Calculated properties

crystal  symmetry  system  functional  remark  result  experiment
TiCl2 (titanium(II) chloride)  Fm-3m  -  SevenNet-l3i5 (machine-learned potential)  -  formation energy from the elements -1.10 eV per atom  TiCl2 (P-3m1): formation enthalpy -515.5 kJ/mol (assessment of solution and chlorination calorimetry)
RuCo3Si4  R3  +2% (0001) biaxial strain  GGA-PBE  -  lattice constant a 6.510 angstrom; lattice constant c 7.750 angstrom; density 6.835 g/cc; mean nearest-neighbor separation 2.325 angstrom; shortest center-to-vertex distance in the Co coordination polyhedron 2.300 angstrom; d_max from Co to its first coordination shell 2.839 angstrom  -
CdZnTe2  P3m1  -1% biaxial strain in the (0001) plane  bond-order (force field)  -  volume per atom 30.3 Å³/atom  -
Co4GeSi  P-6m2  -  RPBE  -  density of states within about 0.2 eV of the Fermi energy 1.016 states/eV per atom  -
Ce2BiAlO6  P4/mmm  -  GGA-PBEsol  doubtful  density of states within about 0.2 eV of the Fermi energy 2.184 states/eV per atom  -
Hf2ZrTiSi4  Pm  +1.6% biaxial strain in (010), no Poisson relaxation  revPBE  -  calculated band gap 0.00 eV  -
Sr2RuNbO6  P4/mmm  uniaxially strained by +1% along [001]  GGA-PBEsol  -  density of states within about 0.2 eV of the Fermi energy 0.274 states/eV per atom; spin polarisation near the Fermi level -15.64 %; largest atomic spin magnetic moment 0.616 Bohr magnetons; strain energy E_s 0.884 meV/atom; uniaxial stress (+ tensile, − compressive) 2.510 GPa  -
Sb2S3 (diantimony trisulfide)  R-3m  +1% (0001) biaxial strain  HSE06@PBE  -  calculated band gap 0.53 eV  unstrained Sb2S3 (antimonite, Pnma): band gap 1.7 eV
BaSrTiSnO6  Pmmm  -  PET-OMat-S+D3(BJ) (machine-learned potential)  -  lowest optical-branch frequency at the BZ center (negative for an imaginary mode) -244.3 cm^-1  -
Y2AlSi2  Immm  -  SCAN  -  density of states within about 0.2 eV of the Fermi energy 0.442 states/eV per atom  -
SnGe4Te5  Cm  uniaxially strained by +1.2% along [100]  GGA-PBEsol  -  lattice constant a 7.529 angstrom; lattice parameter b 4.206 angstrom; lattice constant c 17.36 angstrom; density 6.376 g/cc; mean nearest-neighbor separation 2.848 angstrom; shortest center-to-vertex distance in the Te coordination polyhedron 2.819 angstrom  -
ScF3  R-3c  -  PBE0  -  calculated minimum direct energy gap 9.431 eV  -
Na2TeO4 (sodium tellurate(VI))  Fddd  -  SevenNet-l3i5 (machine-learned potential)  -  volume per atom 16.2 Å³/atom  Na2TeO4 (Pbcn): volume 13.22 Å³/atom (diffraction)
In2GaAlN4  P2_1  [100], [010] shear strain component = +4.5%  GGA-PBEsol  -  lowest optical-branch frequency at the BZ center (negative for an imaginary mode) 97.41 cm^-1  -
MoReS4  -  two-dimensional structure  GGA-PBE  -  work function Φ 4.46 eV  -
VGeO4  Cmmm  -  PET-OMat-S (machine-learned potential)  -  bulk modulus K 213 GPa  -